DFT results

## monoclinic Tl3Bi2InTe6 (C2/m)
r²SCAN+rVV10 results
computed minimum direct band gap with spin-orbit coupling: 0.47 eV

## monoclinic Sr2Zn3(PO4)2(TeO3)2 (P2_1/c)
r²SCAN results
computed minimum direct band gap with spin-orbit coupling: 4.50 eV

## monoclinic Cs3TlCe2S6 (C2/m)
r²SCAN+rVV10 results
computed minimum direct band gap with spin-orbit coupling: 0.51 eV

## NaTl3Th2Te6 (C2/m)
r²SCAN+rVV10 results
computed minimum direct band gap with spin-orbit coupling: 1.55 eV

## monoclinic NaTl2PaS4 (P2/m)
r²SCAN+rVV10 results
computed minimum direct band gap with spin-orbit coupling: 1.28 eV

## ZrH2I2Br2 (C2/m)
r²SCAN+rVV10 results
computed minimum direct band gap with spin-orbit coupling: 1.27 eV

## trigonal Li2SnN2 (P-3m1)
r²SCAN results
computed minimum direct band gap with spin-orbit coupling: 2.78 eV

## monoclinic Ac2NSBr (C2/m)
r²SCAN+rVV10 results
computed minimum direct band gap with spin-orbit coupling: 2.14 eV

## trigonal Ba2(OH)2IBr (P3m1)
r²SCAN results
computed minimum direct band gap with spin-orbit coupling: 3.90 eV

## tetragonal GaSb4F13 (I-4)
r²SCAN results
computed minimum direct band gap with spin-orbit coupling: 5.19 eV

## monoclinic Ag2PoBr8 (C2/m)
r²SCAN+rVV10 results
computed minimum direct band gap with spin-orbit coupling: 1.22 eV

## Li2HgP4O12 (P21/c)
r²SCAN results
computed minimum direct band gap with spin-orbit coupling: 3.97 eV

## monoclinic CsHg3Cl7 (C2/m)
r²SCAN+rVV10 results
computed minimum direct band gap with spin-orbit coupling: 2.72 eV

## monoclinic Na2SnO3 (C2/c)
r²SCAN results
computed minimum direct band gap with spin-orbit coupling: 3.48 eV
experiment: band gap = 4.2 eV (powder, diffuse reflectance at room temperature)

## monoclinic CsBiCuCl5 (C2/c)
r²SCAN+rVV10 results
computed minimum direct band gap with spin-orbit coupling: 0.77 eV

## triclinic MgSb6S8I4 (P-1)
r²SCAN+rVV10 results
computed minimum direct band gap with spin-orbit coupling: 1.67 eV

## monoclinic Ba3UO6 (P2_1/c)
r²SCAN results
computed minimum direct band gap with spin-orbit coupling: 2.07 eV

## monoclinic In2SnI8 (C2/m)
r²SCAN+rVV10 results
computed minimum direct band gap with spin-orbit coupling: 1.80 eV

## monoclinic Sr2GaTaO6 (C2/m)
r²SCAN results
computed minimum direct band gap with spin-orbit coupling: 4.51 eV

## monoclinic HfPoSe4 (P2/m)
r²SCAN+rVV10 results
computed minimum direct band gap with spin-orbit coupling: 0.74 eV

## BaHg(SeO4)2 (R-3)
r²SCAN results
computed minimum direct band gap with spin-orbit coupling: 3.13 eV

## monoclinic Pb2(PO4)I (P2_1/c)
r²SCAN results
computed minimum direct band gap with spin-orbit coupling: 2.75 eV

## PIO4 (C2/c)
r²SCAN results
computed minimum direct band gap with spin-orbit coupling: 3.08 eV

## tetragonal NaSn (I4_1/acd)
r²SCAN results
computed minimum direct band gap with spin-orbit coupling: 0.70 eV

## Ba4BiSbO (Cmcm)
r²SCAN+rVV10 results
computed minimum direct band gap with spin-orbit coupling: 0.48 eV

## rhombohedral SrBi2Se4 (R-3m)
r²SCAN+rVV10 results
computed minimum direct band gap with spin-orbit coupling: 0.33 eV

## monoclinic PbMgSn2Cl8 (P2/m)
r²SCAN+rVV10 results
computed minimum direct band gap with spin-orbit coupling: 2.65 eV

## TlSi3As3 (Pbam)
r²SCAN+rVV10 results
computed minimum direct band gap with spin-orbit coupling: 0.83 eV

## orthorhombic CsAuSe2 (Cmcm)
r²SCAN+rVV10 results
computed minimum direct band gap with spin-orbit coupling: 1.27 eV

## ZrI2 (Pmn21)
r²SCAN+rVV10 results
computed minimum direct band gap with spin-orbit coupling: 0.39 eV
experiment: band gap = 0.1 eV (β (WTe2 type), approximate, electrical)

## trigonal SrAgIrF6 (P-31c)
r²SCAN results
computed minimum direct band gap with spin-orbit coupling: 2.00 eV

## orthorhombic LaAcMgO4 (Cmcm)
r²SCAN results
computed minimum direct band gap with spin-orbit coupling: 2.90 eV